DFT results

## ε-titanium hydride (I4/mmm), under biaxial strain of +0.5% in the (110) plane
DFT (PBEsol) results
average DOS within approximately ±0.2 eV of the Fermi level: 0.399 states/eV per atom
mean Fermi speed: 2.319 10⁵ m/s
strain energy E$_s$: 0.122 meV per atom
mean in-plane normal stress in the tension-positive convention: 0.335 GPa

## orthorhombic Mn$_2$PtNi$_5$ (Pmmm), +2% uniaxial strain parallel to [100]
DFT (PBE) results
average DOS within approximately ±0.2 eV of the Fermi level: 1.049 states/eV per atom
spin polarization near the Fermi level: 11.85 %
maximum spin magnetic moment on a single atom: 3.236 μ_B

## monoclinic ordered W$_{0.5}$Mo$_{0.5}$Si$_2$ (C2/m)
TPSS results
average DOS within approximately ±0.2 eV of the Fermi level: 0.082 states/eV per atom

## Ag3Cu3Sn2 (Pmm2)
DFT (PBE) results
average DOS within approximately ±0.2 eV of the Fermi level: 0.264 states/eV per atom

## hexagonal molybdenum phosphide, under biaxial strain of -1% in the (10$\bar{1}$0) plane
r2SCAN meta-GGA results
average DOS within approximately ±0.2 eV of the Fermi level: 0.374 states/eV per atom
mean Fermi speed: 6.400 10⁵ m/s
strain energy E$_s$: 4.621 meV per atom
mean in-plane normal stress in the tension-positive convention: -4.992 GPa

## cubic TaIr$_2$Ag (Fm$\bar{3}$m)
SCAN results
remark: doubtful
average DOS within approximately ±0.2 eV of the Fermi level: 0.217 states/eV per atom

## α-hafnium
DFT (PBEsol) results
average DOS within approximately ±0.2 eV of the Fermi level: 0.795 states/eV per atom
mean Fermi speed: 3.948 10⁵ m/s
free-carrier plasma energy averaged over all directions: 4.249 eV
ħω_p,ab: 4.162 eV
intraband plasma energy for polarisation parallel to the c axis: 4.418 eV
ρ$_{0λ}$ averaged over transport directions: 13.64 10⁻¹⁶ Ω m²

## tetragonal Pb$_3$HgS$_2$Te$_2$ (P4/mmm)
WC results
average DOS within approximately ±0.2 eV of the Fermi level: 0.329 states/eV per atom

## orthorhombic titanium monosilicide (TiSi) (Cmmm)
DFT (PBE) results
average DOS within approximately ±0.2 eV of the Fermi level: 0.591 states/eV per atom

## monoclinic CrFeB$_8$ (C2/m)
DFT-LDA results
remark: doubtful
average DOS within approximately ±0.2 eV of the Fermi level: 0.117 states/eV per atom

## monoclinic Nb$_2$TaRe (P2/m)
DFT (PBEsol) results
average DOS within approximately ±0.2 eV of the Fermi level: 0.674 states/eV per atom
mean Fermi speed: 5.798 10⁵ m/s

## tetragonal In$_3$O$_4$Br (P4/mmm), pressure: 16 GPa
r²SCAN+rVV10 results
remark: doubtful
average DOS within approximately ±0.2 eV of the Fermi level: 0.230 states/eV per atom

## hexagonal Pd$_6$GeSi$_2$ (P$\bar{6}$), pressure: 6 GPa
DFT (PBEsol) results
average DOS within approximately ±0.2 eV of the Fermi level: 0.224 states/eV per atom

## cubic Pd$_2$AuHg (Fm$\bar{3}$m)
DFT (PBEsol) results
average DOS within approximately ±0.2 eV of the Fermi level: 0.293 states/eV per atom
mean Fermi speed: 8.083 10⁵ m/s

## hexagonal VReTe$_4$ (P$\bar{6}$m2), pressure: 0.5 GPa
rVV10 results
average DOS within approximately ±0.2 eV of the Fermi level: 0.676 states/eV per atom
spin polarization near the Fermi level: -25.50 %
maximum spin magnetic moment on a single atom: 0.782 μ_B

## cubic Ni$_3$Fe (Fm$\bar{3}$m)
r2SCAN meta-GGA results
remark: doubtful
average DOS within approximately ±0.2 eV of the Fermi level: 1.016 states/eV per atom
spin polarization near the Fermi level: -68.85 %

## Ni4AgCuIn2 (Pm)
DFT (PBE) results
average DOS within approximately ±0.2 eV of the Fermi level: 0.578 states/eV per atom

## cubic vanadium dioxide (VO$_2$) (Fm$\bar{3}$m)
PW91 results
average DOS within approximately ±0.2 eV of the Fermi level: 0.621 states/eV per atom
mean Fermi speed: 1.520 10⁵ m/s
spin polarization near the Fermi level: 100 %
maximum spin magnetic moment on a single atom: 1.012 μ_B

## orthorhombic TiGeSi (Fdd2), pressure: 4.5 GPa
DFT (PBE) results
average DOS within approximately ±0.2 eV of the Fermi level: 0.364 states/eV per atom

## monoclinic Hf$_2$ZrTiN$_4$ (P2/m), +2% (100) biaxial strain, out-of-plane dimension fixed
SCAN results
average DOS within approximately ±0.2 eV of the Fermi level: 0.361 states/eV per atom

## hexagonal Cd$_3$Y$_2$In$_3$ (P$\bar{6}$m2), constrained to the Mg$_3$Y$_2$In$_3$ lattice
DFT-LDA results
average DOS within approximately ±0.2 eV of the Fermi level: 0.570 states/eV per atom

## tetragonal dicobalt boride (Co$_2$B) (I4/mcm), under biaxial strain of +3% in the (001) plane
DFT-LDA results
average DOS within approximately ±0.2 eV of the Fermi level: 1.247 states/eV per atom
spin polarization near the Fermi level: -44.64 %
maximum spin magnetic moment on a single atom: 0.706 μ_B
strain energy E$_s$: 23.21 meV per atom
mean in-plane normal stress in the tension-positive convention: 14.15 GPa
experiment: unstrained Co2B (tetragonal CuAl2-type, I4/mcm): ordered moment = 0.8 μB (for Co)

## ZrMoS4 (P-6m2)
rev-vdW-DF2 results
remark: doubtful
average DOS within approximately ±0.2 eV of the Fermi level: 0.168 states/eV per atom

## rhombohedral Ag$_4$Te$_3$ (R$\bar{3}$m)
WC results
average DOS within approximately ±0.2 eV of the Fermi level: 0.553 states/eV per atom

## HfZrN2 (P4/mmm), +0.8% biaxial strain in the (001) plane
LAK results
average DOS within approximately ±0.2 eV of the Fermi level: 0.303 states/eV per atom
mean Fermi speed: 10.28 10⁵ m/s

## monoclinic CoNi$_3$Ge$_2$Si$_2$ (Pm), -3% uniaxial strain parallel to [010]
DFT (PBE) results
average DOS within approximately ±0.2 eV of the Fermi level: 0.296 states/eV per atom

## rock-salt manganese sulfide, pressure: 12 GPa
DFT (PBE) results
remark: not the ground state
average DOS within approximately ±0.2 eV of the Fermi level: 0.688 states/eV per atom
mean Fermi speed: 5.868 10⁵ m/s
spin polarization near the Fermi level: -26.19 %
maximum spin magnetic moment on a single atom: 3.567 μ_B
free-carrier plasma energy averaged over all directions: 7.083 eV
ρ$_{0λ}$ averaged over transport directions: 6.558 10⁻¹⁶ Ω m²
experiment: MnS (α, Fm-3m) at ambient pressure: ordered moment = 5 μB (for Mn, low temperature, neutron diffraction)

## orthorhombic PtAgCuAl (Pmmm), +1.2% uniaxial strain parallel to [001]
DFT (PBE) results
average DOS within approximately ±0.2 eV of the Fermi level: 0.376 states/eV per atom
strain energy E$_s$: 0.828 meV per atom
uniaxial stress σ (positive in tension): 1.544 GPa

## tetragonal Li$_2$PbSn (P4/mmm)
r2SCAN meta-GGA results
remark: doubtful: the k-mesh, or the interpolation on it, may be too coarse
average DOS within approximately ±0.2 eV of the Fermi level: 0.379 states/eV per atom
mean Fermi speed: 10.48 10⁵ m/s

## monoclinic GeWSe$_4$ (P2/m), constrained to the SnWSe$_4$ lattice
vdW-DF results
average DOS within approximately ±0.2 eV of the Fermi level: 0.352 states/eV per atom

## orthorhombic LiZrNbAg (Pmm2), +2% (100) biaxial strain, out-of-plane dimension fixed
WC results
average DOS within approximately ±0.2 eV of the Fermi level: 1.016 states/eV per atom

## monoclinic WMo$_4$As$_3$P$_2$ (Cm), +2% (010) biaxial strain, out-of-plane dimension fixed
DFT (PBE) results
average DOS within approximately ±0.2 eV of the Fermi level: 0.482 states/eV per atom
strain energy E$_s$: 18.36 meV per atom
mean in-plane normal stress in the tension-positive convention: 9.193 GPa